When chalcopyrite copper indium diselenide is calculated with DFT (LDA), the volume per atom is 23.2 A^3/atom. When it is measured, the volume is 24.24 Å³/atom (diffraction).
We ran r2SCAN+rVV10 on Cs2Ba2AsSb (P4mm, No. 99) and found that its volume per atom is 47.9 A^3/atom.
When Cd4SbAsI2 (I-4, No. 82) is calculated with PET-MAD-S 1.6 (machine-learned potential), the volume per atom is 36.1 A^3/atom.
When KAgAcScSe4 (P2/m, No. 10) is calculated with DFT (r2SCAN), the volume per atom is 27.5 A^3/atom.
We ran SOGGA on B2NP (R3m, No. 160) (under biaxial strain of +1.5% in the (0001) plane) and found that its volume per atom is 8.8 A^3/atom.
We ran hybrid DFT (HSE06) on SnGeS4 (I-4) (+3% biaxial strain in the (100) plane) and found that its volume per atom is 28.4 A^3/atom.
We ran hybrid DFT (HSE06) on TiW2RuN4 (P-3m1) and found that its volume per atom is 9.8 A^3/atom.
When NbIn3 intermetallic (Fmmm, No. 69) is calculated with hybrid DFT (HSE06), the volume per atom is 20.6 A^3/atom.